HT-K2LiAlF6: calculated and measured properties

Volume: calculated: r2SCAN 12.36 Å³/atom; r2SCAN+rVV10 12.11 Å³/atom | lab: 12.56 Å³/atom (diffraction)